Simulation summary

Task: estimate the DFT (r2SCAN) result for Ti$_2$Sn intermetallic (P6$_3$/mmc) (shear strain of +3.6% between the [1$\bar{1}$00] and [0001] directions) (remark: doubtful: the average over energy may be far from the value at the Fermi level itself, and can even change the other way).
Answer: mean density of states in a window of roughly ±0.2 eV centred on E$_F$ 0.485 states/eV per atom

Task: estimate the WC result for V2MoS4Se2 (P3m1).
Answer: mean density of states in a window of roughly ±0.2 eV centred on E$_F$ 0.466 states/eV per atom, spin polarization near E$_F$ -34.15 % and maximum site-projected spin moment 0.598 Bohr magnetons

Task: estimate the DFT (PBEsol) result for PtPdSi2 (P21/m) (-1% biaxial strain in the (100) plane).
Answer: mean density of states in a window of roughly ±0.2 eV centred on E$_F$ 0.240 states/eV per atom, E$_{strain}$ 2.852 meV atom⁻¹ and average in-plane stress (σ$_{xx}$ + σ$_{yy}$)/2 (tensile > 0) -2.936 GPa

Task: estimate the DFT (r2SCAN) result for Cu$_2$O (copper oxide) (Imma).
Answer: mean density of states in a window of roughly ±0.2 eV centred on E$_F$ 0.062 states/eV per atom

Task: estimate the WC result for rock-salt GaTe (Fm$\bar{3}$m).
Answer: mean density of states in a window of roughly ±0.2 eV centred on E$_F$ 0.381 states/eV per atom and average electron speed at the Fermi level 11.91 10⁵ m/s

Q: What does DFT (LDA) give for LuZrInAl intermetallic (P4mm)?
A: The mean density of states in a window of roughly ±0.2 eV centred on E$_F$ is 1.008 states/eV per atom and the average electron speed at the Fermi level is 3.002 10⁵ m/s.

Task: estimate the vdW-DF-cx result for PtHg$_7$ intermetallic (Fm$\bar{3}$m).
Answer: mean density of states in a window of roughly ±0.2 eV centred on E$_F$ 0.440 states/eV per atom

Q: What does rVV10 give for Mn$_2$Ir$_3$Ge (manganese iridium germanide) (P$\bar{3}$m1) (external pressure of 6 GPa)?
A: The mean density of states in a window of roughly ±0.2 eV centred on E$_F$ is 0.392 states/eV per atom, the spin polarization near E$_F$ is 59.51 % and the maximum site-projected spin moment is 3.515 Bohr magnetons.

Q: What does AM05 give for Fe$_5$Pt$_4$Ni intermetallic (Pmmm)?
A: The mean density of states in a window of roughly ±0.2 eV centred on E$_F$ is 0.668 states/eV per atom, the spin polarization near E$_F$ is -38.73 % and the maximum site-projected spin moment is 2.824 Bohr magnetons.

Task: estimate the TASK result for Fe$_3$Sn$_2$ intermetallic (R$\bar{3}$m).
Answer: mean density of states in a window of roughly ±0.2 eV centred on E$_F$ 0.547 states/eV per atom, spin polarization near E$_F$ -46.56 % and maximum site-projected spin moment 2.638 Bohr magnetons
Experiment gives it an ordered moment of 2.1 μB (single crystal, for Fe, 5 K, saturation magnetization per Fe).

Task: estimate the DFT (LDA) result for Hf$_2$ZrN$_2$ (hafnium zirconium nitride) (R3m) (external pressure of 5 GPa).
Answer: mean density of states in a window of roughly ±0.2 eV centred on E$_F$ 0.451 states/eV per atom

Task: estimate the OFR2 result for Ti$_3$NbFe intermetallic (C2/m) (external pressure of 4 GPa).
Answer: mean density of states in a window of roughly ±0.2 eV centred on E$_F$ 0.998 states/eV per atom

Task: estimate the SCAN result for V$_4$WRu intermetallic (P4/mmm).
Answer: mean density of states in a window of roughly ±0.2 eV centred on E$_F$ 0.559 states/eV per atom

Task: estimate the optB88-vdW result for SrMgPd4Sn2 (R-3m).
Answer: mean density of states in a window of roughly ±0.2 eV centred on E$_F$ 0.444 states/eV per atom

Q: What does mBEEF give for TiNbN2 (P4/mmm) (-1.6% biaxial strain in the (001) plane)?
A: The mean density of states in a window of roughly ±0.2 eV centred on E$_F$ is 0.441 states/eV per atom, the average electron speed at the Fermi level is 8.011 10⁵ m/s and the average in-plane stress (σ$_{xx}$ + σ$_{yy}$)/2 (tensile > 0) is -11.72 GPa.

Task: estimate the DFT (LDA) result for ScTiFe$_2$C (scandium titanium iron carbide) (P4/mmm).
Answer: mean density of states in a window of roughly ±0.2 eV centred on E$_F$ 1.298 states/eV per atom